- ZrAuCu in P-6m2, No. 187, (11-20) surface, 13.4 Å slab: r²SCAN surface energy σ 1.9 J/m2
- MgCr5S8 in I-4m2, No. 119, neutral Mg interstitial, 28 atoms/cell: PBEsol+DMFT max. long-lived d moment (PM state) 4.345 μB, maximum instantaneous local moment of a d shell 4.427 μB
- Ta2WV3C6 in C2/m, neutral V vacancy (site 1 of 2), 24-atom cell: BLYP D(E) averaged from about 0.4 eV below to about 0.4 eV above EF 0.450 states/eV per atom
- Ti4RuNi3 in P4/mmm, No. 123, Co replacing Ni (site 2 of 3), 1 of 12 replaced: GAM D(E) averaged from about 0.4 eV below to about 0.4 eV above EF 1.244 states/eV per atom, spin polarisation in the vicinity of the Fermi level 1.45 %, net μ_spin per cell 0.965 μB, max. atomic spin moment ms 1.323 μB
- NaNpCO5 in Pmn2_1, No. 31: GGA-PBEsol unit-cell parameter a 4.865 Å, unit-cell parameter b 4.333 Å, unit-cell parameter c 10.90 Å; vs measured: a = 4.856, b = 4.368, c = 10.68 Å (diffraction, on the paper's own axes)
- Mo2Co3Rh3 in Pm: GGA-PBEsol D(E) averaged from about 0.4 eV below to about 0.4 eV above EF 0.854 states/eV per atom, spin polarisation in the vicinity of the Fermi level -0.27 %, max. atomic spin moment ms 0.645 μB, energy relative to the composition-weighted average of MoCo3 and MoRh3 in their P63/mmc forms 33.81 meV/atom
- Ti4Cu2O in Fd-3m, No. 227, Hf replacing Ti (6-fold site), 1 of 16 replaced: DFT-LDA D(E) averaged from about 0.4 eV below to about 0.4 eV above EF 0.975 states/eV per atom, net μ_spin per cell 0.001 μB, max. atomic spin moment ms 0.000 μB
- PdAu14In in Amm2, neutral Au vacancy (site 6 of 7), 32-atom cell: HSE D(E) averaged from about 0.4 eV below to about 0.4 eV above EF 0.224 states/eV per atom
- Cu2Al, (001) film, t_film ≈ 8 Å, surface ∥ parent {0001}_hex, In replacing the outermost Al: TM D(E) averaged from about 0.2 eV below to about 0.2 eV above EF 0.361 states/eV per atom
- cinnabar-type HgO, As replacing O, 1 of 12 replaced: OFR2 net μ_spin per cell 1 μB, max. atomic spin moment ms 0.268 μB
- CaNi2SiAs in I4mm, No. 107, P replacing As, 1 of 5 replaced: GGA-PBEsol substitution energy E_sub -0.6 eV
- stannite Cu2ZnGeS4, Ga replacing Cu, 1 of 10 replaced: r2SCAN+D3(BJ)-ATM+SOC (remark: doubtful: it includes the strain energy of another functional's geometry) substitution energy E_sub 1.7 eV